ZnIn2S4 in #82 by DFT (r2SCAN) => formation energy -0.82 eV per atom
TmRuSn2 in #63 by DFT (r2SCAN) => formation energy -0.54 eV per atom
LiCr2B6 in #191 by DFT (r2SCAN) => formation energy -0.30 eV per atom
LiCaN in Pnma by hybrid DFT (HSE06) => formation energy -0.63 eV per atom [measured: formation enthalpy -217 kJ/mol (powder, high-temperature oxide melt drop solution calorimetry)]
Ag2CuPS4 in I-4 by DFT (r2SCAN) => formation energy -0.29 eV per atom
BiTaO4 in #2 by DFT (r2SCAN) => formation energy -2.42 eV per atom
PrYMg6 in #166 by DFT (r2SCAN) => formation energy -0.12 eV per atom
In2TeSe2 in I41md by r²SCANh => formation energy -0.66 eV per atom
Sr2MnSn2O8 in C2/m by r²SCAN+rVV10 => formation energy -2.43 eV per atom
BiAl72O72N23 in P3m1 by DFT (r2SCAN) => formation energy -2.71 eV per atom
Sc2Ti2O7 in #12 by r²SCAN+D4 => formation energy -3.61 eV per atom
TiMo3Sb4O4F36 in #1 by r²SCAN+rVV10 => formation energy -2.53 eV per atom
CuAu-ordered GaAlAs2 by r²SCAN+rVV10 => formation energy -0.52 eV per atom
cubic Sc2O3 by DFT (r2SCAN) => formation energy -3.86 eV per atom [measured: formation enthalpy -1908 kJ/mol]
CaHf3N4 in #194 by DFT (r2SCAN) => formation energy -1.85 eV per atom
Zr2Ir3Si4 in Cmce by DFT (r2SCAN) => formation energy -0.99 eV per atom
BaNd2CoO5 in #71 by hybrid DFT (HSE06) => formation energy -2.85 eV per atom
kotulskite (PdTe) in #194 by r²SCAN+rVV10 => formation energy -0.36 eV per atom [measured: formation enthalpy -37.7 kJ/mol (kotulskite, 298.15 K)]
Ca2GaAl in Cmcm by DFT (r2SCAN) => formation energy -0.41 eV per atom
Sc6F in #162 by DFT (r2SCAN) => formation energy -0.72 eV per atom
SrAl2Si2 in P-3m1 by DFT (r2SCAN) => formation energy -0.36 eV per atom
Os2NbGa in Fm-3m by DFT (r2SCAN) => formation energy -0.31 eV per atom
Zr5Al3C in P63/mcm by DFT (r2SCAN) => formation energy -0.57 eV per atom
BaSr2I6 in #15 by DFT (r2SCAN) => formation energy -1.98 eV per atom